Calculated properties

compound, space group, functional, result, experimental value
HfTaIn4, "P4/mmm, #123", MACE-MPA-0 (machine-learned potential), highest phonon frequency at q = 0 for the cell used in the calculation 169.8 cm⁻¹; excess enthalpy over a mechanical mixture of P4/mmm HfIn2 and P4/mmm TaIn2 -1.120 meV per atom, -
PtCoO2, R-3m, GGA-PBEsol, Debye temperature (elastic) 470.1 K, -
SnNb2O6, C2/c, mBEEF, cell volume per atom 13 Å³ per atom, volume 12.87 Å³/atom (diffraction)
CaLaAg2As2, P-3m1, GGA-PBEsol, ΔE_f -0.8 eV/atom, -